Simulation summary

rhombohedral ordered CdSe0.5Te0.5 (R-3m) by PET-MAD-S 1.6 (machine-learned potential) → volume 25.5 Å³/atom
monoclinic MoReSe4 (Cm) by r2SCAN+D3(BJ) → volume 20.3 Å³/atom
tetragonal ordered Hf0.75Zr0.25S2 (I-42m) by DFT-PBE → volume 20.7 Å³/atom
fcc chromium by r2SCAN+rVV10 → volume 11.5 Å³/atom; vs experiment: volume = 12.46 Å³/atom (diffraction)
orthorhombic LiNbO3 (lithium niobate) (Amm2) by DFT-r2SCAN → volume 12.8 Å³/atom; vs experiment: LiNbO3 (R3c): volume = 10.55 Å³/atom (diffraction)
cubic Ba2BiTaO6 (Fm-3m) by SevenNet-l3i5 (machine-learned potential) → volume 16.4 Å³/atom
tetragonal ordered Sn0.2Si0.8C (I-4), pressurized to 12 GPa by PET-OMat-S (machine-learned potential) → volume 10.8 Å³/atom
orthorhombic FeNi3 (Pmmm) by PET-OMat-S (machine-learned potential) → volume 11.0 Å³/atom; vs experiment: FeNi3 (Pm-3m): volume = 11.14 Å³/atom (diffraction)
trigonal ordered ZnS0.25Se0.5Te0.25 (P3m1) by DFT-PBEsol → volume 22.9 Å³/atom
hexagonal BaZrTe3 (P63/mmc) by DFT-PBE → volume 35.1 Å³/atom
monoclinic ordered In0.875Al0.125P0.75Sb0.25 (Pm) by BLYP → volume 30.0 Å³/atom
hexagonal TaSiC2 (P63mc) by PET-OMat-S (machine-learned potential) → volume 12.4 Å³/atom
monoclinic ordered Co2Hf0.5Zr0.5Si2 (C2/m) by DFT-PBE → volume 13.4 Å³/atom
B2 TiRu, -1.6% (001) biaxial strain by DFT-r2SCAN → volume 14.1 Å³/atom; vs experiment: unstrained TiRu (Pm-3m): volume = 14.42 Å³/atom (diffraction)
SiO2 (P6322), +1.5% biaxial strain in the (11-20) plane by Tersoff (force field) → volume 16.6 Å³/atom; vs experiment: unstrained SiO2 (P3121): volume = 12.58 Å³/atom (diffraction)
trigonal ordered GeS1.5Te0.5 (P3m1) by vdW-DF-C09 → volume 21.5 Å³/atom
beta-Pb3P2O8, +2% (11-20) biaxial strain by rev-vdW-DF2 → volume 13.9 Å³/atom; vs experiment: unstrained Pb3P2O8 (C2/c): volume = 13.93 Å³/atom (diffraction)
zinc-blende ZnSe (F-43m) by DFT (LDA) → volume 21.6 Å³/atom; vs experiment: volume = 22.76 Å³/atom (diffraction)
ZnCdGe2O6 (R3) by MACE-MPA-0 (machine-learned potential) → volume 11.1 Å³/atom
monoclinic Ru2IrNi (P2/m), pressurized to 5 GPa by DFT (LDA) → volume 12.5 Å³/atom
orthorhombic ordered InTe0.5S0.5 (Pmn21) by DFT-PBE → volume 31.1 Å³/atom
rhombohedral Li4CaCdGe2 (R-3m) by DFT-PBEsol → volume 17.2 Å³/atom
tetragonal LaBiAl2O6 (I-42m), +1.5% (001) biaxial strain by DFT-PBE → volume 11.3 Å³/atom
Pt2GaSb (Pmn21) by PET-OMAD-S (machine-learned potential) → volume 17.7 Å³/atom
tetragonal perovskite potassium niobate, -1.6% (001) biaxial strain by DFT-PBE (remark: doubtful) → volume 13.8 Å³/atom; vs experiment: unstrained KNbO3 (P4mm): volume = 12.98 Å³/atom (diffraction)
orthorhombic ordered NiGe0.5Si0.5 (Pmn21), uniaxial strain ε = +1% along [010] by DFT-PBEsol → volume 12.5 Å³/atom
cubic TiNbRu2 (Fm-3m), pressurized to 10 GPa by DFT-PBE → volume 14.8 Å³/atom
orthorhombic PdAg3 (Cmmm) by revPBE → volume 17.8 Å³/atom
rhombohedral Fe2Ni3 (R-3m), +1.5% (0001) biaxial strain by EAM (force field) → volume 11.2 Å³/atom
hexagonal dicobalt germanide (P63/mmc), pressurized to 10 GPa by rev-vdW-DF2 → volume 11.0 Å³/atom
monoclinic HfZr2MoC2N2 (Cm), +0.75% (001) biaxial strain by DFT-r2SCAN → volume 12.5 Å³/atom
cubic ordered Ba0.5Sr0.5Zr0.5Ti0.5O3 (F-43m), +1% (001) biaxial strain by rigid-ion Morse (force field) → volume 13.6 Å³/atom